DFT-PBEsol predicts that cubic perovskite SrNbO3 (#221) has an average nearest-neighbour interatomic distance of 2.176 angstrom, a lattice constant a of 4.019 angstrom and a ⟨d⟩ from the Nb site to its 6 NNs of 2.009 angstrom. Measurements on it find a = 4.02 Å (cubic perovskite).
DFT-PBEsol gives CdTiO3 (#155) a V/N of 11.8 Å^3/atom. In the lab, CdTiO3 (Pna21) shows a volume of 11.03 Å³/atom (diffraction).
SevenNet-l3i5 (machine-learned potential) predicts that MgZrInC (P-6m2) has a compression modulus of 62 GPa.
DFT-r2SCAN gives a sheet of TiSnSSe3 (+1% uniaxial strain along a shortest lattice vector) a calculated Eg of 0.00 eV.
DFT-PBE gives CoPd3Ni2 (#38) (biaxially strained by +1% in the (001) plane) a net spin moment of 0.75 μB per atom.
GW (G₀W₀@PBE) predicts that GeSiO4 (Cmmm) (+1% uniaxial strain along [100]) has a calculated smallest direct gap of 5.469 eV.
LAK predicts that Li2AuSn (#216) has a V/N of 17.7 Å^3/atom. Experiment gives it a volume of 16.68 Å³/atom (diffraction).
DFT (LDA) gives CsNbSe3 (#221) a V/N of 25.8 Å^3/atom.
DFT-PBE gives Sr2LaRuO6 (R-3) a V/N of 15.1 Å^3/atom.
DFT (LDA) gives a sheet of HfGe3Se6S2 a density of states within about 0.2 eV of the Fermi energy of 0.289 states/eV per atom.
DFT-PBE gives Zn4S5F3 (Imm2) a density of states within about 0.4 eV of the Fermi energy of 0.216 states/eV per atom.
DFT-PBE gives Ge3Si3N8 (Pm) (+2.4% biaxial strain in the (100) plane) a hole effective mass mh* harmonically averaged over directions of 1.162 m_0 and an average of the two in-plane principal stresses (tension taken as positive) of 8.361 GPa.